First-principles data

AuAlGeTe₃ in R3m | r2SCAN+rVV10 | volume: 29 Å³ per atom
Li₂Mg₂In in R3̄m | r2SCAN | volume: 20 Å³ per atom
RhPd₂H₂ in I4/mmm | r2SCAN | volume: 10 Å³ per atom
CsCd₄SnSb₂ in P4/mmm | PBEsol | volume: 30 Å³ per atom
cubic perovskite CsMgF₃ | HSE06 | volume: 15 Å³ per atom
NaPaO₃ in R3̄ | PBEsol | volume: 16 Å³ per atom
LuPaTc₂ in Fm3̄m | PBEsol | volume: 19 Å³ per atom
CuTaO3 in R-3c | r2SCAN+rVV10 | volume: 11 Å³ per atom
Cs₂Sn₂O₃ in C2/c | r2SCAN+rVV10 | volume: 25 Å³ per atom [observed: Cs2Sn2O3 (Pnma): volume 26.63 Å³/atom (diffraction)]
LuRh₃H₈ in Pm3̄m | r2SCAN | volume: 8 Å³ per atom
PtOsO₄ in Cmmm | r2SCAN | volume: 11 Å³ per atom
Ca₂IClF₂ in P4mm | vdW-DF3-opt2 | volume: 20 Å³ per atom
Ba₄PtGa₂ in R3̄m | r2SCAN | volume: 42 Å³ per atom
YRuH₃ in Cmcm | r2SCAN | volume: 10 Å³ per atom
Li₂RhP₂ in Cmc2₁ | r2SCAN | volume: 15 Å³ per atom
Rb₂WSe₄ in Pnma | r2SCAN+rVV10 | volume: 33 Å³ per atom
PrPdCd₄ in Cmmm | r2SCAN | volume: 22 Å³ per atom
LiSi6As3 in C2/m | r2SCAN | volume: 22 Å³ per atom
LaIrP in P63/mmc | r2SCAN | volume: 21 Å³ per atom
NaW₃O₉ in P3̄m1 | r2SCAN | volume: 13 Å³ per atom
Zr2TcH2 in I4/mmm | r2SCAN | volume: 13 Å³ per atom
parkerite-type Ni₃Bi₂Se₂ | r2SCAN | volume: 20 Å³ per atom [observed: volume 19.37 Å³/atom (diffraction)]
Sc₂B₂O₅F₂ in I4̄2m | r2SCAN | volume: 12 Å³ per atom
Ca₃B₂N₃ in Cmmm | r2SCAN | volume: 14 Å³ per atom
NaTaWO6 in R3 | r2SCAN | volume: 13 Å³ per atom
Y(CO₃)(OH) in Amm2 | r2SCAN | volume: 13 Å³ per atom
ScRhO₃ in R3c | r2SCAN+rVV10 | volume: 11 Å³ per atom
Cu2SiS3 in Imm2 | r2SCAN | volume: 17 Å³ per atom
ordered Zr₀.₅Ti₀.₅Te in P3̄m1 | r2SCAN+rVV10 | volume: 23 Å³ per atom
chalcopyrite LiInTe₂ in I4̄2d | r2SCAN | volume: 33 Å³ per atom
Sc₂Ni₂In in P4/mbm | r2SCAN | volume: 17 Å³ per atom
YbAuCd in P6̄2m | r2SCAN | volume: 23 Å³ per atom [observed: YbAuCd (Pnma): volume 23.12 Å³/atom (diffraction)]